{"formula": "Ti3Ru4Cu", "sg": "Pmmm, No. 47", "case": "fixed Ti3Ru4Al cell", "xc": "r2SCAN meta-GGA", "electron-phonon mass enhancement parameter λ": 0.469, "conduction-electron mean free path at room temperature [nm]": 5.430}
{"formula": "MgGaAlO4", "sg": "Imma, No. 74", "xc": "r2SCAN meta-GGA", "lowest q = 0 optical phonon frequency ν_opt (minus sign if imaginary) [cm⁻¹]": 159.7}
{"formula": "YNiHgSi2", "sg": "I-4m2, No. 119", "xc": "r2SCAN meta-GGA", "remark": "without LO-TO splitting", "ω_max(Γ) [cm⁻¹]": 477}
{"formula": "Na2CdSnCl6", "sg": "R3, No. 146", "xc": "PET-MAD-S 1.6 (machine-learned potential)", "stiffness matrix element C44 [GPa]": 12.37, "ν_VRH": 0.345, "v_L (polycrystal) [km s⁻¹]": 3.658, "polycrystalline shear wave velocity [km s⁻¹]": 1.779, "θ_D from the mean sound velocity [K]": 200.3}
{"formula": "Sn2Sb2Te5", "sg": "P-3m1", "xc": "DFT-LDA", "ΔE_f [eV atom⁻¹]": -0.19}
{"formula": "1T-Li2NiO2", "xc": "HSE06 hybrid DFT", "maximum local spin moment [μ_B]": 1.725}
{"formula": "wolframite-type gallium orthotantalate", "xc": "DD-RSH-CAM", "theoretical band-gap energy [eV]": 6.40, "measured": "band gap 4.61 eV (powder, diffuse reflectance)"}
{"formula": "Ga7P3As3Sb", "sg": "R3m, No. 160", "case": "+2.4% [0001] uniaxial strain", "xc": "GFN1-xTB (tight binding)", "strain energy E_s [meV per atom]": 4.371, "uniaxial stress (tension positive) [GPa]": 2.427}
{"formula": "ordered In0.8Ga0.2P0.6Sb0.4", "sg": "R3m, No. 160", "case": "4 GPa", "xc": "DFT (PBEsol)", "lowest q = 0 optical phonon frequency ν_opt (minus sign if imaginary) [cm⁻¹]": 22.25}
{"formula": "Y2Se3", "sg": "P-3m1", "xc": "HSE06 hybrid DFT", "ΔE_f [eV atom⁻¹]": -2.01}
{"formula": "In2Al2NP3", "sg": "Pmm2, No. 25", "case": "-1.5% [010] uniaxial strain", "xc": "MVS", "theoretical E_g (direct) [eV]": 0.916}
{"formula": "CaOs2As2", "sg": "I4/mmm, No. 139", "xc": "DFT (PBEsol)", "stiffness matrix element C33 [GPa]": 149.2, "stiffness matrix element C44 [GPa]": 44.51, "direction-averaged Drude plasma frequency [eV]": 3.565, "Drude ħω_p (ab-plane component) [eV]": 3.136, "ω_p ∥ c [eV]": 4.297, "orientation-averaged ρλ product [10⁻¹⁶ Ω m²]": 20.89}